Calculated properties

Compound  Space group  System  Functional  Remark  Result  measured
orthorhombic LaNi3PtAl6  Amm2, No. 38  on the lattice of LaNi3PtGa6  r2SCAN+rVV10  -  theoretical band-gap energy 0.0 eV  -
rhombohedral Sc3FeS6  R-3, No. 148  spins alternating (0001) planes  DFT (PBEsol)  -  theoretical band-gap energy 0.0 eV  -
monoclinic Zn5S2SeTe2  C2/m, No. 12  -  hybrid DFT (HSE06)  -  theoretical band-gap energy 0.0 eV  -
tetragonal Ta5Nb3  P4/mmm, No. 123  -  SevenNet-l3i5 (machine-learned potential)  -  volume per atom 18 Å^3/atom  -
rhombohedral Ba3V2O8 (barium orthovanadate)  R-3m, No. 166  -  DFT (PBEsol)  -  theoretical minimum direct band gap 3.887 eV  band gap 3.8 eV (powder, diffuse reflectance)
orthorhombic CoNiPt2  Pmmm, No. 47  Pmmm order with 50% unlike pairs  DFT (PBEsol)  -  net spin moment 0.8 μB/atom  -
zinc-blende cadmium selenide  F-43m, No. 216  -  DFT-LDA  -  volume per atom 27 Å^3/atom  CdSe (P63mc): volume 28.05 Å³/atom (diffraction)
monoclinic SrPtP6  C2/m, No. 12  -  vdW-DF  -  bulk modulus K 47 GPa  -
triclinic C26H26Br2N2Te3  P-1, No. 2  -  r2SCAN+D3(BJ)  -  lowest ω_opt(Γ) (< 0 if imaginary) 17.78 cm^-1  -
FeCoPd6  P4/mmm  -0.75% biaxial strain in the (001) plane  hybrid DFT (HSE06)  -  net spin moment 1.0 μB/atom  -
orthorhombic LaOsAl4  Pmma, No. 51  -1.2% biaxial strain in the (010) plane  MACE-MPA-0 (machine-learned potential)  -  E_strain 2.783 meV per atom; mean biaxial stress (tension positive) -1.956 GPa  -
tetragonal Sr2CoAsO6  I4/m, No. 87  -  PBEsol+DMFT  not the ground state  largest screened d-shell local moment in the paramagnetic phase 3.687 Bohr magnetons; largest instantaneous d-shell moment m_inst 3.724 Bohr magnetons  -
α-SnSe  Pnma  +1.2% shear strain between [100] and [010]  rev-vdW-DF2  -  optical absorption threshold at 10 per micron 1.268 eV; reflectance (589 nm) 53.05 %; optical constant n at 589 nm 4.929; extinction coefficient κ (λ = 589 nm) 2.615; optical constant n at 193 nm 0.914; extinction coefficient κ (λ = 193 nm) 1.841  unstrained SnSe (orthorhombic distorted rock salt, Pnma): refractive index 3.9 (300 K)
orthorhombic In4GaScAs6  Pmm2, No. 25  -  v2-sregTM  -  theoretical band-gap energy 0.6 eV  -
BeCu4S5  R3m  -0.5% biaxial strain in the (11-20) plane  PBEsol+DMFT  -  theoretical band-gap energy 0.0 eV  -
tetragonal CsRbMnCl4Br2  I-4m2, No. 119  on the lattice of CsKMnCl4Br2  hybrid DFT (HSE06)  -  ⟨d_NN⟩ 2.628 Å; mean bond length between the Rb site and its 12 nearest neighbours 3.672 Å  -
rhombohedral Cs3K2AuP2  R-3m, No. 166  -  DFT (PBEsol)  -  volume per atom 33 Å^3/atom  -
trigonal Ca2PdAu3Ga2  P3m1, No. 156  -  optB88-vdW  doubtful: it includes the strain energy of another functional's geometry  ΔE_f -0.7 eV/atom  -
tetragonal Mn2NiZnC  P4/mmm, No. 123  spins 120° spiral  DFT (PBEsol)  -  ⟨d_NN⟩ 2.042 Å  -
trigonal NaLiZnTe2  P3m1, No. 156  -  SevenNet-0+D3(BJ) (machine-learned potential)  -  polycrystalline shear modulus in the Voigt-Reuss-Hill approximation 11.65 GPa; Hill-averaged Young's modulus 30.83 GPa; C11 52.14 GPa; C12 24.83 GPa; C13 18.41 GPa; C33 38.57 GPa  -
NbW5Mo2  P42/mmc  -  HISS  -  N(E) within ~0.4 eV of E_F 0.291 states/eV per atom  -
Co2AgSb4  R-3m  -  OFR2  -  N(E) within ~0.2 eV of E_F 0.454 states/eV per atom  -
infinite-layer YNiO2  P4/mmm  -  DFT (r2SCAN)  -  N(E) within ~0.2 eV of E_F 0.138 states/eV per atom; spin polarization near the Fermi level 40.68 %  -
tetragonal CSe2 (carbon diselenide)  P42/mnm, No. 136  -  hybrid DFT (HSE06)  -  theoretical minimum direct band gap 2.917 eV  -
tetragonal B2AsP  P-4m2, No. 115  -  GFN1-xTB (tight binding)  -  electron effective mass m* 0.37 m0  -
monoclinic PtTaBr6  C2/m, No. 12  -  hybrid DFT (HSE06)  -  N(E) within ~0.2 eV of E_F 0.284 states/eV per atom  -
C6H4F8N2O6  P-1  +0.8% biaxial strain in the (100) plane  r2SCAN+D3(BJ)  -  theoretical minimum direct band gap 4.879 eV  -
FeBi2F8  C2/m  -  r2SCAN+rVV10  -  maximum local spin moment 3.522 Bohr magnetons  -
tetragonal Mg2GeO4 (magnesium orthogermanate)  I-42d, No. 122  +3% biaxial strain in the (001) plane  PET-MAD-S 1.6 (machine-learned potential)  -  E_strain 8.785 meV per atom; mean biaxial stress (tension positive) 3.860 GPa  -
3R-molybdenum diselenide  R3m, No. 160  +1% uniaxial strain along [0001]  vdW-DF-cx  -  orientationally averaged effective hole mass (harmonic average) 1.036 m0  MoSe2 (phase not stated): hole mass 0.75 m_e (monolayer, spin-resolved, heavier of two spin-split valence bands)
Cu3AgNb4O12  P1  at 2.5 GPa  DFT (PBEsol)  -  theoretical minimum direct band gap 0.872 eV  -
orthorhombic Hf2W2N3  Imm2, No. 44  -  DFT (r2SCAN)  -  N(E) within ~0.2 eV of E_F 0.488 states/eV per atom  -